Computed values

Within HSEsol, Se substituting for N in AgCNS [Pnnm, no. 58] (dopant: Se, 12.5%) is found to have a computed widest band gap in the vicinity of the Fermi level of 1.897 eV, a computed energy of the lowest unoccupied state relative to the highest occupied state of 1.897 eV, a total magnetization of the cell of 1 Bohr magnetons and a maximum local spin moment of 0.372 Bohr magnetons. Experiment gives AgCNS (C2/c) a band gap of 3.4 eV (powder, nanostructure, diffuse reflectance).

Within r²SCAN, Co substituting for Ag in rock-salt AgCl [Fm-3m, no. 225] (1-in-16 replacement) (remark: doubtful) is found to have a computed widest band gap in the vicinity of the Fermi level of 0.534 eV. Measurements on undoped AgCl (Fm-3m) find a band gap of 3.2 eV (indirect).

A neutral N vacancy (2-fold site) in HPN2 [P212121] (32-atom cell) was studied in HSE, where its computed widest band gap in the vicinity of the Fermi level equals 1.958 eV, its computed energy of the lowest unoccupied state relative to the highest occupied state equals 1.601 eV, its total magnetization of the cell equals 1 Bohr magnetons and its maximum local spin moment equals 0.131 Bohr magnetons.

Within HSE, Cs<sub>3</sub>Li<sub>3</sub>Fe<sub>3</sub>AsS<sub>5</sub> [P1, no. 1] (dopant pair: middle) (remark: doubtful) is found to have a computed widest band gap in the vicinity of the Fermi level of 0.990 eV.

Within HSE, As substituting for Te (site 1 of 6) in Sc2Te3 [P-1] (1 in 24) (remark: doubtful: the k-mesh, or the interpolation on it, may be too coarse) is found to have a computed widest band gap in the vicinity of the Fermi level of 0.711 eV.

As substituting for Te (site 2 of 2) in CsKNa<sub>2</sub>Te<sub>2</sub> [P4mm, no. 99] (1-in-8 replacement) was studied in GGA-PBEsol, where its computed widest band gap in the vicinity of the Fermi level equals 1.356 eV and its computed energy of the lowest unoccupied state relative to the highest occupied state equals 0.000 eV.

As substituting for Se (next to 4 Ca) in BaCa2MgSe4 [Cmcm] (1 in 16) was studied in LDA (remark: doubtful), where its computed widest band gap in the vicinity of the Fermi level equals 1.202 eV.

Mo substituting for In in CuInTe<sub>2</sub> [I-42d, no. 122] (1-in-8 replacement) was studied in HISS, where its computed widest band gap in the vicinity of the Fermi level equals 1.323 eV, its computed energy of the lowest unoccupied state relative to the highest occupied state equals 1.323 eV, its total magnetization of the cell equals 1 Bohr magnetons and its maximum local spin moment equals 0.885 Bohr magnetons. In the lab, undoped CuInTe2 (I-42d) shows a band gap of 1.06 eV.

Ge substituting for Mo in BaMoO<sub>4</sub> [C2/c, no. 15] (1-in-4 replacement) was studied in HSE, where its computed widest band gap in the vicinity of the Fermi level equals 3.259 eV, its computed energy of the lowest unoccupied state relative to the highest occupied state equals 1.833 eV, its total magnetization of the cell equals 2 Bohr magnetons and its maximum local spin moment equals 0.635 Bohr magnetons. In experiments on BaMoO4 (I41/a), the optical gap is 4.43 eV (at an unstated temperature, by optical absorption, on a single crystal).

Ga substituting for Ge (site 2 of 2) in SnGe<sub>2</sub>SiSe<sub>8</sub> [P2, no. 3] (1-in-8 replacement) was studied in DD-r²SCANH (remark: doubtful: the k-mesh, or the interpolation on it, may be too coarse), where its computed widest band gap in the vicinity of the Fermi level equals 2.257 eV.

Within PBEsol+D3(BJ), Br substituting for O (site 3 of 3) in Ba3La4O9 [R3] (1 in 18) is found to have a computed widest band gap in the vicinity of the Fermi level of 2.711 eV and a computed energy of the lowest unoccupied state relative to the highest occupied state of 0.000 eV.

Within LDA, Cu substituting for Zn (site 2 of 2) in BeHgZn2S4 [R3m] (1 in 8) (remark: doubtful: the moment doesn't fit the electron count, so bands are partly filled on this k-mesh) is found to have a computed widest band gap in the vicinity of the Fermi level of 0.743 eV and a computed energy of the lowest unoccupied state relative to the highest occupied state of 0.000 eV.